CmHfTaO6 (space group P-1) by DFT-HSE06 => theoretical least direct gap 5.24 eV
NaCaLaSb2 (space group No. 156) by DFT-HSE06 => theoretical least direct gap 1.99 eV
NaSrAs (space group No. 189) by HSEsol => theoretical least direct gap 1.57 eV, density 3.89 g/cm³, energy above competing phases -73 meV/atom
Ca4In2Te5 (space group No. 166) by DFT-HSE06 => theoretical least direct gap 1.50 eV
CoCl2·2H2O (space group No. 12) by r2SCAN+rVV10 => theoretical least direct gap 1.74 eV
Lu10Mg3Ti3O24 (space group No. 2) by r2SCANh => theoretical least direct gap 4.14 eV, density 8.52 g/cm³, energy above competing phases 38 meV/atom
zircon-type thorium germanate by DFT-HSE06 => theoretical least direct gap 6.02 eV, density 7.13 g/cm³, energy above competing phases -33 meV/atom [experiment: density 7.16 g/cm³ (zircon (β), X-ray density)]
Li8Sb2O8(O2) (space group P-1) by DFT-HSE06 => theoretical least direct gap 5.07 eV
CsRb2KS4 (space group P31m) by DFT-HSE06 => theoretical least direct gap 2.67 eV
W3Te2Se4 (space group No. 63) by DFT-HSE06 => theoretical least direct gap 1.66 eV
MoSCl (space group No. 2) by DFT-HSE06 => theoretical least direct gap 1.69 eV
CsNdMo2O8 (space group No. 49) by r2SCAN+rVV10 (remark: 4f levels left out) => theoretical least direct gap 3.98 eV
potassium hexachloroniobate(V) (space group No. 118) by DFT-HSE06 => theoretical least direct gap 3.31 eV
NaCdF3 (space group No. 161) by DFT-HSE06 => theoretical least direct gap 5.59 eV
Na2TiBr6 (space group No. 148) by DFT-HSE06 => theoretical least direct gap 2.65 eV
copper zinc germanium sulfide (space group No. 111) by DFT-HSE06 => theoretical least direct gap 1.38 eV [experiment: Cu2ZnGeS4 (Pmn21): smallest direct gap 2.38 eV (300 K, electrolyte electroreflectance)]
K2Cu2ZrS4 (space group P42/mcm) by DFT-PBE => theoretical least direct gap 2.08 eV
BiCdO2Cl (space group No. 11) by HSE06+D3 => theoretical least direct gap 4.31 eV, density 7.09 g/cm³, energy above competing phases -17 meV/atom
RbV(AsO4)2 (space group No. 12) by DFT-HSE06 => theoretical least direct gap 2.37 eV
chromium trioxide (space group No. 12) by DFT-HSE06 => theoretical least direct gap 2.64 eV [experiment: CrO3 (Ama2): optical gap 2.0 eV (crystalline)]
Ca3Cr2O4Br2 (space group No. 139) by r2SCAN+rVV10 => theoretical least direct gap 2.54 eV
NaCaScF6 (space group No. 143) by DFT-HSE06 => theoretical least direct gap 8.89 eV
LiLuO2 (space group Fd-3m) by DFT-HSE06 => theoretical least direct gap 5.84 eV, density 7.45 g/cm³, energy above competing phases 107 meV/atom
ZrBrCl (space group P21/m) by DFT-HSE06 => theoretical least direct gap 0.86 eV
Cs2KAuF6 (space group No. 123) by DFT-HSE06 => theoretical least direct gap 2.33 eV
CuZn2GaSe4 (space group No. 31) by r2SCAN+rVV10 => theoretical least direct gap 1.16 eV
MgZnBe2Se4 (space group No. 121) by r2SCANh => theoretical least direct gap 3.79 eV, density 4.25 g/cm³, energy above competing phases 58 meV/atom
Be2(BF4)F3 (space group Imm2) by DFT-r2SCAN => theoretical least direct gap 9.04 eV
TiSnS3 (space group P21/c) by DFT-HSE06 => theoretical least direct gap 0.32 eV
CaBe2P2 (space group P-3m1) by DFT-HSE06 => theoretical least direct gap 2.18 eV
La2SnS5 (space group No. 55) by DFT-HSE06 => theoretical least direct gap 0.73 eV
Ca2TiSiO6 (space group No. 87) by DFT-HSE06 => theoretical least direct gap 4.35 eV, density 4.16 g/cm³, energy above competing phases 89 meV/atom